| Crystal | Symmetry | observed | Theory | Bulk modulus K [GPa] |
|---|---|---|---|---|
| nickel platinum oxide NiPtO3 | P-1 | - | r²SCAN+U | 215 |
| intermetallic YRu2Zn20 | Fd-3m | - | r2SCAN | 106 |
| W2Re3O2N8H5 | Cm | - | r²SCAN+rVV10 | 158 |
| Zr3In | I4/mmm | - | r2SCAN | 98 |
| TeSeO5 | P-1 | - | r²SCAN+D4 | 38 |
| NaGeO(OH)3 | R-3 | - | r²SCAN+rVV10 | 46 |
| GaSnF7 | Imma | - | r2SCAN | 33 |
| palladium telluride Pd3Te2 | Cmcm | - | r²SCAN+rVV10 | 122 |
| ordered In0.5Ga0.5As | Pmc2_1 | - | r²SCAN+rVV10 | 66 |
| Ca5Bi2O2 | Imma | - | r2SCAN | 50 |
| gadolinium molybdate | P-42_1m | - | r2SCAN | 62 |
| intermetallic SnBi | P6_3/mmc | - | r²SCAN+rVV10 | 28 |
| NaAgAu2Ti2O6 | C2/m | - | r2SCAN | 126 |
| zircon-type scandium orthophosphate | - | - | r2SCAN | 171 |
| Na2LiBiO4 | P2/c | - | r²SCAN+rVV10 | 75 |
| Ti5SbSe3 | Cm | - | r²SCAN+D3 | 69 |
| copper antimonide CuSb | P2_1/m | - | r2SCAN | 29 |
| yttrium cadmium manganese oxide Y8CdMn7O24 | P-1 | - | r²SCAN+U | 174 |
| barium zinc sulfide Ba2ZnS3 | Pnma | - | r2SCAN | 47 |
| intermetallic MgTiPd2 | Fm-3m | - | r2SCAN | 139 |
| ε-iron monosilicide | P2_13 | bulk modulus = 176 GPa (B20, single crystal, single-crystal X-ray diffraction) | PBEsol | 239 |
| gallium tantalum nitride GaTaN2 | R3m | - | r2SCAN | 255 |
| radium osmium oxide Ra2OsO6 | Fm-3m | - | r2SCAN | 60 |
| Rb3Ga6Ge7As4 | F-43m | - | r²SCAN+rVV10 | 52 |
| ordered MgTe0.8S0.2 | I-4m2 | - | r²SCAN+rVV10 | 42 |
| zirconium tungsten carbide Zr2WC3 | C2/m | - | r2SCAN | 277 |
| potassium aluminum telluride K3AlTe3 | P2_1/c | - | r²SCAN+rVV10 | 16 |
| ordered Mg0.5Hg0.5SiN2 | I-4 | - | r2SCAN | 188 |
| Zr3Ni3Sb4 | I-43d | - | r2SCAN | 128 |
| intermetallic LaPt12Cu21Zn2 | R-3 | - | r2SCAN | 173 |
| Ta5C4N | R-3m | - | r2SCAN | 335 |
| Zr12Si8SeS3 | P-1 | - | r2SCAN | 136 |